With HSE12, we obtain for MnFe₈Pt₂Ni [No. 25] a total magnetic moment per atom of 2.50 μ_B/atom.

Calculations on SrBaBi [No. 139] (in the SrBaSb lattice) with r2SCAN yield a DOS near E_F (about ±0.2 eV) of 0.359 states/eV per atom.

With PET-OMat-S (machine-learned potential), we obtain for CoPt₃Al₁₂ [No. 123] a C44 of 23.70 GPa, a Poisson's ratio from the Hill-averaged bulk and shear moduli of 0.379, a longitudinal sound speed in the polycrystalline material of 5.200 km s⁻¹, a shear sound speed (polycrystalline) of 2.293 km s⁻¹ and a Debye temperature from elastic constants of 314.4 K.

Calculations on Lu₂CCl₂ [No. 166] (ε = +2% along [1-100], all other strain components zero) with HSE06+D3(BJ) yield a theoretical minimum direct band gap of 1.868 eV.

Calculations on AlBN₂ [No. 160] with HSE06 yield a ρ_calc of 3.361 g cm⁻³, a mean nearest-neighbour distance of 1.638 Å, a cell length a of 2.841 Å, a c of 13.95 Å and a mean Al-site bond distance (CN = 4) of 1.816 Å.

Calculations on C₅₂H₄₆Se₄ [No. 2] with LDA (remark: doubtful) yield a CBM effective mass of 7.99 m0.

With MS-PBEl, we obtain for Ba₂IrPtO₆ [No. 164] a DOS near E_F (about ±0.2 eV) of 0.873 states/eV per atom.

With PBEsol, we obtain for SrCu₂GeS₄ [No. 154] (ε_[11-20] = +1.5%, uniaxial) a volume per atom of 20.2 Å³/atom. As measured, unstrained SrCu2GeS4 (P32) has a volume of 20.81 Å³/atom (diffraction).

Calculations on TaPt [No. 51] with PBEsol yield a lowest optical-branch frequency at the BZ center (negative for an imaginary mode) of 69.34 cm⁻¹.

With LAK, we obtain for Sc₂CuInO₅ [No. 156] a theoretical energy band gap of 0.00 eV.

With PBEsol, we obtain for HfO2 [Pnma] a volume per atom of 20.6 Å³/atom. Experimentally, HfO2 (P21/c) has a volume of 11.53 Å³/atom (diffraction).

Calculations on MgCd₃SSe₃ [No. 156] with PBEsol yield a ρ_calc of 4.868 g cm⁻³, a mean nearest-neighbour distance of 2.573 Å, a cell length a of 4.242 Å, a c of 13.80 Å and a mean Cd-site bond distance (CN = 4) of 2.602 Å.

Calculations on Nb₅Mo₄Co [No. 123] with PBEsol yield a DOS near E_F (about ±0.2 eV) of 0.780 states/eV per atom.

Calculations on HfZr₂Zn₃ [No. 123] with r2SCAN yield a volume per atom of 18.1 Å³/atom.

Calculations on NaMg2AlSe4 [I-42m] with r2SCAN yield a theoretical minimum direct band gap of 3.239 eV.

Calculations on YSc2In2N5 [I4/mmm] with PBEsol yield a lowest optical-branch frequency at the BZ center (negative for an imaginary mode) of 94.19 cm⁻¹.